PBEsol gives ZrTi6C2N5 (Cm) (uniaxial strain ∥ [010]: -2%) a cell volume per atom of 10 Å³ per atom.

SG4 predicts that ZrPd5Zn (P4/mmm) has a cell volume per atom of 16 Å³ per atom.

r2SCAN gives CrMnPt6 (P4/mmm) ((110) in-plane biaxial strain of +2%) (remark: doubtful) a ΔE vs. the undeformed cell of 13.40 meV per atom.

rVV10 predicts that TiVS4 (P-3m1) has a net magnetic moment μ of 0.2 μB/atom.

HISS predicts that SrCuO2 (Cmcm) (-1% uniaxial strain along [010]) has a highest spin magnetic moment among all atomic sites of 0.765 μ_B, a ΔE vs. the undeformed cell of 0.608 meV per atom and a longitudinal stress in uniaxial tension (+) or compression (−) of -1.437 GPa.

rVV10 predicts that carbon diselenide (Cmce) (at 3 GPa) has a calculated band gap Eg of 1.0 eV.

HSE06+D3(BJ) predicts that N (P42/mnm) has a calculated lowest direct band-gap energy E_dir of 9.212 eV. Measurements on N2 (Pa-3) find an optical gap of 8.5 eV (film, 6 K, VUV absorption).

HSE06+D3 gives Hf4SnS9Se (P3m1) (at 8 GPa) a calculated band gap Eg of 0.9 eV.

r2SCAN predicts that BaSrAl2F10 (C2) (remark: doubtful) has a harmonic mean of the directional hole effective masses of 6.901 m₀.

LDA predicts that Ga6IrTeSe (P-6) (remark: doubtful: it includes the strain energy of another functional's geometry) has an E − E(P-62c ordering) of 4.282 meV per atom.

vdW-DF-cx predicts that CuAlSTe (P1) (remark: doubtful: it includes the strain energy of another functional's geometry) has an E − E(I212121 ordering) of 41.44 meV per atom.

PBEsol+SOC predicts that SrRu2Sn2 (I4/mmm) has a mean density of states in a window of roughly ±0.2 eV centred on EF of 0.458 states/eV per atom.